Computed values

Formula & Symmetry & Method & Result & experimental value \\
\hline
C$_{30}$H$_{24}$F$_6$N$_8$O$_8$S$_2$Zn & P$\bar{1}$ & r2SCAN+rVV10 & field gradient Vzz (Zn) -10.6 ×10²¹ V/m²; field gradient's asymmetry (Zn) 0.34; quadrupole coupling size (Zn) 31.2 MHz; highest NQR line (Zn) 9.16 MHz; field gradient Vzz (S) 2.10 ×10²¹ V/m²; field gradient's asymmetry (S) 0.74 & - \\
MnTe$_6$O$_{13}$ & R$\bar{3}$ & r2SCAN+SOC & magnetic anisotropy constant 0.18 MJ/m³; magnetic anisotropy energy 0.32 meV per magnetic atom & - \\
CdAl$_2$B$_{28}$ & P1 & hybrid DFT (HSE06) & theoretical band gap with spin-orbit coupling 1.32 eV & - \\
CsLiPuSe$_3$ & Cmcm & r2SCAN+rVV10 shifted to the HSE06 gap & theoretical onset above band gap 0.55 eV; onset of direct absorption at 10 per μm 1.70 eV; direct absorption at 589 nm 23 per μm; efficiency of an ideal solar cell 0.5 μm thick by direct absorption 17.8 % & - \\
CuMnAsO$_6$ & P$\bar{3}$1c & r2SCAN+U & plasma frequency 0.81 eV; rms Fermi velocity 1.02 ×10⁵ m/s; resistivity times mean free path 85.4 ×10⁻¹⁶ Ω m²; lowest plasma frequency 0.55 eV; highest plasma frequency 1.16 eV; resistivity times mean free path along best axis 44.1 ×10⁻¹⁶ Ω m² & - \\
vacancy-ordered double perovskite Cl₆Cs₂Pt & - & GW (G0W0 from r2SCAN) & theoretical band gap 4.5 eV & optical gap = 2.16 eV (powder) \\
KSn$_2$P$_2$ & R$\bar{3}$m & r2SCAN+rVV10 & absorption of a small sphere in water (400 to 700 nm) 7.3 μm²/μm³; absorption of a small sphere in water (700 to 1350 nm) 4.4 μm²/μm³ & - \\
Fe2In2O7 & Fd-3m & r2SCAN+U & electrons per atom (filled shells, O 2p) 4.9; band centre from the Fermi level (filled shells, O 2p) -3.41 eV & - \\